compound & symmetry & case & functional & result & measured \\
\hline
tetragonal FeRh$_{2}$O$_{4}$ & I4$_{1}$/amd & - & r2SCAN+U & mean atomic volume 11.3 Å3/atom & - \\
monoclinic Sc$_{17}$HfZr$_{7}$Al$_{15}$C$_{32}$ & Cm & - & r2SCAN meta-GGA & net magnetic moment μ 0.00 μB per atom & - \\
hexagonal Pd$_{3}$Hg & P6$_{3}$/mmc & - & r2SCAN meta-GGA & ΔH$_{f}$ -0.15 eV per atom & - \\
Mn3Ge & P42/n & - & r2SCAN meta-GGA & maximum local magnetic moment 3.68 μB; μ$_{0M}$ 0.00 T; unsigned degree of spin polarisation at E$_{F}$ 0.00 %; ferromagnetic stabilization energy relative to the lowest competing magnetic order -78 meV per magnetic atom & Mn3Ge (D0_22, I4/mmm): saturation magnetisation = 0.09 T (298 K); Mn3Ge (P63/mmc): ordered moment = 2.5 μB (for Mn, roughly, at 100 K, by neutron diffraction, on a powder) \\
monoclinic Al$_{4}$Mo$_{2}$O$_{9}$ & C2/m & - & r2SCAN+U & K$_{0}$ 186 GPa & - \\
monoclinic Ag$_{2}$CdSiTeSe$_{3}$(010) surface & Cm & - & r2SCAN+rVV10 & surface energy γ 0.51 J m-2 & - \\
monoclinic Sr$_{3}$MoO$_{6}$ & P2$_{1}$/c & - & r2SCAN meta-GGA & calculated electronic band gap 2.74 eV & - \\
trigonal TaTeS(0001) surface & P$\bar{3}$m1 & - & optB86b-vdW & surface energy γ 0.18 J m-2 & - \\
magnesium metagermanate ilmenite & - & neutral O monovacancy, O-rich & r2SCAN meta-GGA & formation energy E$_{f}$ 5.41 eV & - \\
hexagonal Hf$_{5}$Ge$_{3}$B & P6$_{3}$/mcm & - & GGA-PBEsol & K$_{0}$ 151 GPa & - \\
Ba3Si6O12N2 & P-3 & (10-11) surface & r2SCAN meta-GGA & surface energy γ 1.16 J m-2 & - \\
TlInSeS & R3m & - & the study of doping limits (r2SCAN+rVV10, against HSE06's band edges) & E$_{F}$ − E$_{V}$ at the p-type doping limit -0.51 eV; n-type doping limit (E$_{CBM}$ − E$_{F}$) -0.26 eV & - \\